Computed values

| Formula | Space group | experiment | Theory | Calculated VBM–CBM gap [eV] |
|---|---|---|---|---|
| CdMnTe2 | R3m | CdMnTe2 (alloy, F-43m): band gap 2.2 eV (293 K, optical absorption edge) | HSE06 | 2.27 |